Compound & Symmetry & Case & Theory & Result & observed \\
\hline
CsAsO$_{3}$ & Pma2 & - & r²SCAN & magnetic moment per atom 0.0 μB/atom & - \\
Na$_{7}$CdBC$_{57}$ & P1 & wavelength: 633, thickness: 10 & GGA-PBEsol & lowest principal plasma energy 0.72 eV; plasma frequency anisotropy ω$_{p}$,mid/ω$_{p}$,max along the principal axes 0.90; spectral width of the transparent region above the lowest plasmon frequency 0.43 eV; 633 nm reflectivity 43 %; localized surface plasmon resonance quality factor −ε$_{1}$/ε$_{2}$ at 633 nm 0.00; L* colour parameter 39 & - \\
NbH & Cccm & - & r²SCAN & r2SCAN electron-phonon resistivity at room temperature in the lowest-resistivity direction 8.75 μΩ cm; resistivity anisotropy ρ$_{max}$/ρ$_{min}$ (r2SCAN) 1.19; r2SCAN electron-phonon resistivity at 77 K in the Ziman approximation 1.18 μΩ cm; r2SCAN relative temperature coefficient of the electron-phonon resistivity, d(ln ρ)/dT, at room temperature 0.38 % per K; electron mean free time in the Drude model at room temperature 16.0 fs; r2SCAN plasma frequency 5.73 eV & - \\
Rb2NaScB2O6 & No. 164 & - & HSE & static ε$_{r}$ 9 & - \\
TiMo & Imma & - & r²SCAN & mass density 7.48 g/cc; cohesive energy E$_{c}$ 5.27 eV atom⁻¹; density of states at the Fermi level 1.11 per eV per atom & - \\
KMg$_{3}$Pt$_{2}$ & P6/mmm & - & r2SCAN+rVV10 & mass density 6.04 g/cc; ΔE vs. competing phases 206 meV/atom; cohesive energy E$_{c}$ 3.54 eV atom⁻¹; density of states at the Fermi level 0.32 per eV per atom & - \\
Mn$_{3}$SeS$_{2}$ & I4/mmm & - & HSE06+D3 & calculated band-gap energy 2.5 eV & - \\
NaLiMg$_{2}$As$_{2}$ & P6$_{3}$mc & - & r2SCAN+rVV10 & calculated band-gap energy 1.8 eV & - \\
PdAgCd2 & Fm-3m & - & r²SCAN & bandwidth of hyperbolic dispersion 0.00 eV; chroma √(a*² + b*²) 43; L* colour parameter 92; a* 0.00; b* component in CIE L*a*b* color space 43; lowest principal plasma energy 8.79 eV & - \\
Li$_{2}$YZn$_{2}$As$_{2}$ & R$\bar{3}$m & - & r²SCAN & calculated band-gap energy 0.0 eV & - \\
L12 Ni3Sn & Pm-3m & - & GGA-PBE & spin polarization of the current (negative for minority spin) 0.0 % & - \\
NaAuTe & Pmma & - & r²SCAN & calculated band-gap energy 1.2 eV & - \\
Ni$_{4}$P$_{5}$S$_{3}$ & R3 & - & r²SCAN & E$_{form}$ -0.4 eV atom⁻¹ & - \\
CsNbMoO$_{6}$ & Cc & - & r²SCAN & mass density 4.85 g/cc; ΔE vs. competing phases -27 meV/atom; cohesive energy E$_{c}$ 5.84 eV atom⁻¹ & - \\
zircon-type TbAsO$_{4}$ & - & - & r²SCAN & cell volume per atom 13 Å³/atom & volume = 13.33 Å³/atom (diffraction) \\
AlSb & F-43m & - & an optimally tuned hybrid with spin-orbit coupling & calculated band-gap energy 1.7 eV & band gap = 1.6 eV (300 K) \\
BaPd$_{3}$In$_{2}$ & P6mm & - & r²SCAN & E$_{form}$ -0.7 eV atom⁻¹ & - \\
Ti4MoB2 & Cmmm & - & a learned potential, which relaxed it where DFT didn't & MLIP-optimized volume 13.06 Å³/atom; MLIP formation energy of the MLIP-relaxed structure -0.439 eV atom⁻¹; energy above hull after MLIP-only relaxation 54 meV/atom & - \\
Cu$_{2}$CdSiTe$_{4}$ & Pmm2 & - & r2SCAN+rVV10 & magnetic moment per atom 0.0 μB/atom & - \\
Bi$_{3}$ScO$_{6}$ & R$\bar{3}$ & - & r²SCAN & mass density 7.94 g/cc; ΔE vs. competing phases 59 meV/atom; cohesive energy E$_{c}$ 4.66 eV atom⁻¹ & - \\
C11b Ti$_{2}$Pd & - & - & r²SCAN & bandwidth of hyperbolic dispersion 0.00 eV; chroma √(a*² + b*²) 3; L* colour parameter 82; a* 0.00; b* component in CIE L*a*b* color space 3; lowest principal plasma energy 3.98 eV & - \\
CaGa$_{2}$As$_{2}$ & R$\bar{3}$m & - & r2SCAN+rVV10 & E$_{form}$ -0.8 eV atom⁻¹ & - \\
K2Sn(OH)6 & R-3 & - & r2SCAN+rVV10 & E$_{form}$ -1.5 eV atom⁻¹ & - \\
Mg2Ga2Al & P4/mbm & wavelength: 250, thickness: 10 & PBEsol, for the best-conducting or the mean polarisation & lowest plasmon energy for the electric field along the most conductive direction or averaged over directions 13.31 eV & - \\